Computed values

PtO [Pmmm] | r2SCAN | volume: 13.2 Å^3/atom [observed: PtO (P42/mmc): volume 12.34 Å³/atom (diffraction)]
Ti2RuO6 [I4_1/amd] | r2SCAN | ΔH_f: -2.51 eV per atom
ordered Mg0.5Cd0.5O(100) [I4_1/amd] | r2SCAN | ionisation energy: 4.62 eV
Sr3Ti2TcO9 [P-3m1] | r2SCAN+U | magnetization M: 0.00 μB per atom
PdB3 [P-1] | r2SCAN | calculated density: 6.27 g/cm³ | energy above the lowest-energy combination of other phases: 86 meV per atom | atomization energy per atom: 5.69 eV per atom | DOS(E_F): 0.12 per eV per atom
Zn3NiTe5 [P3] | r2SCAN+rVV10 | ΔH_f: -0.40 eV per atom
HfSiO4 [I41/amd] | PBE0 | theoretical band gap E_g: 8.01 eV [observed: HfSiO4 (amorphous): band gap 6.0 eV]
orthorhombic CoP | PBEsol | logarithmic average phonon frequency ω_log: 27.1 meV | λ_ep⟨(ħω)²⟩: 272 meV²
BiTa2S7 [I4/mcm] | r2SCAN+rVV10 | calculated density: 7.20 g/cm³ | energy above the lowest-energy combination of other phases: 353 meV per atom | atomization energy per atom: 4.60 eV per atom | DOS(E_F): 0.37 per eV per atom
SrMnGa2O6 [I4_1/a] | r2SCAN+U | volume: 13.7 Å^3/atom
Ba4CuInBi4 [Pna2_1] | r2SCAN | calculated density: 6.54 g/cm³ | energy above the lowest-energy combination of other phases: 61 meV per atom | atomization energy per atom: 3.22 eV per atom | DOS(E_F): 0.01 per eV per atom
Sn3O5Te [P-1] | r2SCAN+rVV10 | ΔH_f: -1.62 eV per atom
VSb3S6 [P2_1/m] | r2SCAN+rVV10 | theoretical smallest valence-to-conduction band separation at the same k-point: 0.46 eV
In2Se3 [Cm] | r2SCAN+rVV10 | volume: 26.0 Å^3/atom [observed: In2Se3 (R-3m): volume 27.85 Å³/atom (diffraction)]
K2NiF4-type Ca2SiO4 | r2SCAN | electronic contribution to the dielectric constant from r2SCAN: 3.50
HfRuTaO7 [P2/c] | r2SCAN+rVV10 | magnetization M: 0.00 μB per atom